- Sr2AlSbO6 (space group Fm-3m), at 5 GPa: DFT (PBE) calculated smallest direct gap 2.186 eV
- TaBiV2O10 (space group Pm), at 2 GPa: PET-OMat-S (machine-learned potential) volume 14.0 Å³/atom
- hexagonal chromium disilicide (CrSi₂) (space group No. 181), +2.4% uniaxial deformation along [0001]: PET-MAD-S 1.6 (machine-learned potential) (remark: without LO-TO splitting) top optical phonon 451 cm-1; vs measured: CrSi2 (P6222): highest zone-centre phonon 456 cm⁻¹ (the highest Raman-active mode, at 295 K, by Raman spectroscopy, on a single crystal)
- orthorhombic TlBiBr₄ (space group No. 65): GW (G0W0@PBE) calculated band gap 2.25 eV
- cubic Sn₂CdIn (space group No. 225): PET-OMAD-S (machine-learned potential) (remark: without LO-TO splitting) top optical phonon 95 cm-1
- monoclinic ordered Si₀.₁₂₅Ge₀.₈₇₅ (space group No. 8), 4 GPa: r2SCAN meta-GGA volume 21.4 Å³/atom
- orthorhombic KYNiO₃ (space group No. 44): MACE-MPA-0 (machine-learned potential) volume 13.9 Å³/atom
- trigonal ordered In₀.₅Sc₀.₅N (space group No. 156): r2SCAN meta-GGA energy of formation -0.99 eV/atom
- Bi₂InSb₃S₉, sheet: HSE06@PBE calculated band gap 1.31 eV
- Zn2SSe (space group P3m1): LAK calculated band gap 2.61 eV
- monoclinic TaNbO₅ (space group No. 6): DFT (PBEsol) (remark: doubtful: it includes the strain energy of another functional's geometry) energy of formation -2.78 eV/atom
- orthorhombic YVCoAu (space group No. 38): DFT (PBE) lattice constant a 4.427 Å, lattice constant b 3.264 Å, lattice constant c 10.65 Å, density 8.539 g/cm³, mean distance to the nearest neighbour 2.489 Å, shortest distance from V to its first shell of neighbours 2.249 Å